Simulation summary

crystal & space group & functional & volume [Å³/atom] & expt. \\
\hline
strontium cadmium antimonide SrCd2Sb2 & P-3m1 & r2SCAN meta-GGA & 30.8 & volume = 30.04 Å³/atom (diffraction) \\
zero-dimensional perovskite tetracesium lead hexabromide & R-3c & r2SCAN meta-GGA & 43.9 & volume = 42.84 Å³/atom (diffraction) \\
MnGeAs2 (manganese germanium diarsenide) & I-42d & revPBE+D3 & 22.2 & - \\
inverse Heusler Fe2CoGa & - & optB88-vdW & 11.7 & Fe2CoGa (Fm-3m): volume = 11.99 Å³/atom (diffraction) \\
Mo2S3 (molybdenum sesquisulfide) & P21/m & revPBE+D3 & 15.5 & volume = 16.48 Å³/atom (diffraction) \\
IrSe2 & Pnma & rVV10 & 20.9 & volume = 19.35 Å³/atom (diffraction) \\
rhombohedral cesium germanium tribromide & R3m & r2SCAN meta-GGA & 36.8 & - \\
γ-Ni31Si12 & - & OFR2 & 10.6 & volume = 11.01 Å³/atom (diffraction) \\